Calculated properties

r2SCAN run on RbK2CuF8 (space group P2/m, no. 10) finished: volume = 15.8 A^3/atom
r2SCAN run on La2Ir3PdAs4 (space group P-4m2, no. 115) finished: volume = 19.0 A^3/atom
r2SCAN run on K3CaCd2F9 (space group P-3m1, no. 164) finished: volume = 17.0 A^3/atom
r²SCAN+rVV10 run on ordered ZrI1.5Cl1.5 (space group Amm2, no. 38) finished: volume = 33.8 A^3/atom
r2SCAN run on NiCuGa4 (space group I4/mcm, no. 140) finished: volume = 14.6 A^3/atom
r2SCAN run on Sc5IrPt2 (space group Pbam, no. 55) finished: volume = 19.4 A^3/atom
r²SCAN+rVV10 run on Na3Ac3US8 (space group R-3m, no. 166) finished: volume = 27.8 A^3/atom
r2SCAN run on troilite (ferrous sulfide) finished: volume = 15.1 A^3/atom [lab value: volume = 15.08 Å³/atom (294 K, diffraction)]
r2SCAN run on PdAu6Zn2 (space group C2/m) finished: volume = 16.7 A^3/atom
r²SCAN+U+rVV10 run on CuFe2I6Br2 (space group P-1, no. 2) finished: volume = 37.6 A^3/atom
r2SCAN run on KAg2(CO3)2 (space group P-1, no. 2) finished: volume = 14.8 A^3/atom
r2SCAN run on SrMgZn10 (space group Pmmm, no. 47) finished: volume = 17.1 A^3/atom